Within DFT-PBE, WZrN₂ (P6̄m2) is found to have a volume of 11.3 Å^3/atom. Au₃Ba₂Sb₃O₈ (R32) (at 7.5 GPa) was studied in DFT-PBE, where its volume equals 15.6 Å^3/atom. K2SeBr6 (Fm-3m) was studied in SevenNet-0 (machine-learned potential), where its volume equals 34.0 Å^3/atom. When K2SeBr6 (Fm-3m) is measured, the volume is 30.91 Å³/atom (diffraction). Within rVV10, Sn₃Ge₂ (R3̄m) is found to have a volume of 25.9 Å^3/atom. Ni₂GeSi (Pmc2₁) (-1.5% biaxial strain in the (001) plane) was studied in DFT (LDA), where its volume equals 12.0 Å^3/atom. Within vdW-DF-C09, MoSe₃ (Imma) is found to have a volume of 22.5 Å^3/atom. ZrHfSiO₆ (P3m1) was studied in CHGNet 0.3.0 (machine-learned potential), where its volume equals 10.2 Å^3/atom. Within PBE+U, Ni₅Na₆K₂O₁₀ (Cm) is found to have a volume of 14.3 Å^3/atom. Al₃Cu₃AgPt₅ (P2/m) (-3% biaxial strain in the (100) plane) was studied in DFT-PBEsol, where its volume equals 13.4 Å^3/atom. Within MACE-MPA-0 (machine-learned potential), Ni₃Pd₂Fe (P4mm) is found to have a volume of 12.7 Å^3/atom. NiCo₂Fe (C2/m) (+3% uniaxial strain along [010]) was studied in r2SCAN+rVV10, where its volume equals 11.0 Å^3/atom. Within DFT-PBE, SnKClI₂ (P4/mmm) (at 4 GPa) is found to have a volume of 36.8 Å^3/atom. Within DFT-PBEsol, rock-salt HfN is found to have a volume of 11.3 Å^3/atom. In the lab, it shows a volume of 11.53 Å³/atom (diffraction). InBP₂ (P4̄m2) (+2% biaxial strain in the (001) plane) was studied in DFT-PBE, where its volume equals 18.5 Å^3/atom. Within PET-MAD-S 1.6 (machine-learned potential), AlSc₂YN₄ (C2) (-0.75% biaxial strain in the (100) plane) is found to have a volume of 11.4 Å^3/atom. FeIn2S4 (Fd-3m) (+2.4% uniaxial strain along [001]) was studied in PET-OMat-S (machine-learned potential), where its volume equals 21.9 Å^3/atom. Within PET-MAD-S 1.6 (machine-learned potential), NaCl-type CsF is found to have a volume of 27.2 Å^3/atom. In experiments on it, the volume is 27.11 Å³/atom (diffraction). Ga₂TeS (R3̄m) (+0.5% biaxial strain in the (10-10) plane) was studied in DFT-PBEsol, where its volume equals 21.0 Å^3/atom. Within DFT-PBEsol, nickeline (NiAs) (-1% biaxial strain in the (10-10) plane) is found to have a volume of 13.8 Å^3/atom. In experiments on unstrained NiAs (P63/mmc), the volume is 14.07 Å³/atom (diffraction). Ti₂PbBaO₆ (Pmm2) was studied in DFT-PBEsol, where its volume equals 12.7 Å^3/atom. Within DFT-PBE, AlGaAsSb (R3m) (+2% biaxial strain in the (0001) plane) is found to have a volume of 27.9 Å^3/atom. ZnMgO₂ (Cm) (-0.5% biaxial strain in the (010) plane) was studied in rigid-ion Morse (force field), where its volume equals 11.8 Å^3/atom. Within PET-OMat-S (machine-learned potential), NiCo₄Si₁₀ (R3̄m) (-3% biaxial strain in the (10-10) plane) is found to have a volume of 12.5 Å^3/atom. Within DFT-PBEsol, Ni₅Pt₃Si₄ (P3m1) (+0.75% biaxial strain in the (10-10) plane) is found to have a volume of 12.4 Å^3/atom.